Computed values

Cu2SiTe3 [Cm, no. 8], ordered Imm2 structure by GGA-PBEsol → average volume per atom 25.4 A^3/atom
Zr6Co4AgAu [I4/mmm, no. 139] by r²SCAN → unit cell dimension a 4.466 Å, c-axis length 20.66 Å, D_calc 8.770 g/cc, mean distance to the closest neighbouring atom 2.753 Å, smallest first-neighbour distance of zirconium 2.689 Å, first-shell Zr bond distance (max.) 3.158 Å
Co8P8Te5Se3 [P1], -3% biaxial strain in the (001) plane by PET-OMAD-S (machine-learned potential) → average volume per atom 15.0 A^3/atom
TiNbZn4 [F-43m, no. 216] by PET-MAD-S 1.6 (machine-learned potential) → B0 131 GPa
KLiZn3O4 [Cm, no. 8], (001) in-plane biaxial strain of +1.5%, no out-of-plane cell relaxation by HSE → calculated energy band gap 3.26 eV
C6H6FNO [P2_1, no. 4] by HSE06+D3(BJ) → E_f -0.30 eV/atom
TaNiGa [Cmcm, no. 63], (010) in-plane biaxial strain of -3%, no out-of-plane cell relaxation by HSE → density of states within about 0.2 eV of the Fermi energy 0.243 states/eV per atom
C10H14O4Pt [P-1, no. 2], pressurized to 1.5 GPa by r2SCAN+rVV10 → first-shell C bond distance (max.) 1.493 Å, dilatation ΔV/V -8.075 %
ordered ZnSe0.2Te0.8 [I-4m2, no. 119] by SevenNet-l3i5 (machine-learned potential) → lowest zone-center optical phonon frequency (negative if imaginary) 42.00 cm-1
orthorhombic ZnSiN2, [100]–[010] shear strain: +5.4% by HSE → calculated lowest direct band-gap energy E_dir 5.040 eV, median optical transition energy 10.61 eV, strain energy 12.86 meV/atom, shear stress σs 7.395 GPa
SnO [Pmn2_1, no. 31], [100]–[001] shear strain: +6.75% by r2SCAN+rVV10 → hole conductivity effective mass (directional harmonic mean) 0.720 m0
Ca2Co2CuO5 [Amm2], -1% biaxial strain in the (001) plane by r²SCAN → unit cell dimension a 3.172 Å, b lattice parameter 3.785 Å, c-axis length 19.36 Å, D_calc 4.880 g/cc, mean distance to the closest neighbouring atom 2.006 Å, smallest first-neighbour distance of copper 1.894 Å
Ti2MoNi [P4/mmm, no. 123] by HSE → E_f -0.24 eV/atom
As2SnTeSe4 [P1, no. 1], cell parameters taken from Sb2SnTeSe4 by r²SCAN (remark: doubtful) → electron effective mass m* 0.65 m0
Ca2BiTaO6 [C2/m, no. 12] by GGA-PBEsol → average volume per atom 13.8 A^3/atom
Y6ScInN8 [P2/m, no. 10], uniaxially strained by +0.8% along [100] by PET-OMat-S (machine-learned potential) → average volume per atom 14.2 A^3/atom
SnSc2Se2Te2 [Imm2, no. 44] by GAM (remark: doubtful) → hole conductivity effective mass (directional harmonic mean) 0.199 m0
UGa2 [P6/mmm, no. 191] by GGA-PBEsol (remark: doubtful: the cell's symmetry or starting geometry may have kept it from a lower structure) → D_calc 11.61 g/cc, mean distance to the closest neighbouring atom 2.750 Å, unit cell dimension a 4.695 Å, c-axis length 2.827 Å, average nearest-neighbor distance at the 11-coordinate Ga site 2.921 Å; vs experiment: density 10.3 g/cm³ (AlB2 type, 298 K, X-ray density, X-ray diffraction), a = 4.21, c = 4.01 Å (AlB2 type)
ordered Ti0.25Zr0.75Co [Pmmm, no. 47] by MACE-MPA-0 (machine-learned potential) (remark: without LO-TO splitting) → highest optical phonon frequency at Γ 214 cm-1
Ru2Co11NiZn2 [I4/mmm, no. 139], -2% (001) biaxial strain by SOGGA11 → net magnetization 0.56 μB/atom
GaAl3AsSb3 [P3m1, no. 156], +1% (10-10) biaxial strain by r²SCAN (remark: doubtful: the k-mesh, or the interpolation on it, may be too coarse) → density of states within about 0.2 eV of the Fermi energy 0.021 states/eV per atom
HfWSeTe3 [Pm, no. 6] by r²SCAN → density of states within about 0.2 eV of the Fermi energy 0.538 states/eV per atom
BaSn5 [P6/mmm] by r²SCAN (remark: without LO-TO splitting) → highest optical phonon frequency at Γ 135 cm-1
BiSb3P4Te4 [P1] by vdW-DF2 (remark: doubtful: it relaxed to a cell whose proportions differ from the given one's by over 8%) → B0 14 GPa
hexagonal La2O2S [P-3m1, no. 164], +1.5% (0001) biaxial strain by optB86b-vdW → strain energy 4.669 meV/atom, mean in-plane stress σ∥ (positive = tensile) 2.590 GPa
In6AsN5 [P31m, no. 157] by GGA-PBEsol → lowest zone-center optical phonon frequency (negative if imaginary) 69.84 cm-1
In4SeS [Amm2], +1% biaxial strain in the (001) plane by MACE-MPA-0 (machine-learned potential) → average volume per atom 27.8 A^3/atom
SbAlAs2 [P3m1] by GGA-PBEsol → average volume per atom 28.0 A^3/atom
Mg2Hf2Nb [I4/mmm, no. 139] by r²SCAN → density of states within about 0.2 eV of the Fermi energy 0.605 states/eV per atom
half-Heusler NiMnSb [F-43m], +2.25% biaxial strain in the (001) plane, other dimensions held by r²SCAN → density of states within about 0.2 eV of the Fermi energy 0.295 states/eV per atom, ⟨vF⟩ 7.635 10⁵ m/s, spin polarization around the Fermi energy 54.08 %, maximum site-projected spin moment 3.960 Bohr magnetons; vs experiment: unstrained NiMnSb (F-43m): ordered moment 3.79 μB (for Mn, 15 K, polarized neutron scattering)
LuCo3CuC [P6/mmm], +1.6% uniaxial strain along [0001] by TASK → density of states within about 0.4 eV of the Fermi energy 0.919 states/eV per atom
PbB2ZrO6 [R-3], at 8 GPa by HSE → unit cell dimension a 5.031 Å, c-axis length 15.94 Å, D_calc 5.931 g/cc, mean distance to the closest neighbouring atom 1.551 Å, smallest first-neighbour distance of lead 2.536 Å, first-shell Pb bond distance (max.) 2.536 Å